{"formula": "cubic Rb4SnS4", "sg": "P-43m, No. 215", "xc": "LDA", "Hill-averaged shear modulus GH [GPa]": 10.03, "VRH-averaged elastic modulus E [GPa]": 26.69, "elastic modulus C11 [GPa]": 47.04, "elastic modulus C12 [GPa]": 15.92, "elastic modulus C44 [GPa]": 7.41}
{"formula": "cubic Mg2AuAg", "sg": "Fm-3m, No. 225", "case": "(111) plane strained biaxially by -3%", "xc": "PET-OMAD-S (machine-learned potential)", "average volume per atom [Å³/atom]": 16.7}
{"formula": "tetragonal BaAl4", "sg": "I4/mmm, No. 139", "case": "under 2 GPa", "xc": "r2SCAN", "average volume per atom [Å³/atom]": 22.8}
{"formula": "rhombohedral nickel monotelluride", "sg": "R-3m, No. 166", "xc": "LDA", "DOS within ~0.2 eV of EF [states/eV per atom]": 0.588, "⟨vF⟩ [10⁵ m/s]": 5.741}
{"formula": "tetragonal CoNi4Si10", "sg": "I4/mmm, No. 139", "case": "(001) plane strained biaxially by -2%", "xc": "PET-OMat-S (machine-learned potential)", "strain energy Es [meV per atom]": 4.648, "average in-plane stress (σxx + σyy)/2 (tensile > 0) [GPa]": -2.907}
{"formula": "orthorhombic Fe3Co5", "sg": "Pmm2, No. 25", "xc": "LDA", "remark": "doubtful: it includes the strain energy of another functional's geometry", "E_form [eV per atom]": 0.05}
{"formula": "scheelite-type KTcO4", "sg": "I41/a", "case": "at 12 GPa", "xc": "PBE", "average volume per atom [Å³/atom]": 13.7, "lab value": "KTcO4 (I41/a) at ambient pressure: volume 16.99 Å³/atom (diffraction)"}
{"formula": "LaLuAl2O6", "sg": "P-3m1", "case": "at 12 GPa", "xc": "PBE0@PBE", "calculated electronic band gap [eV]": 6.48}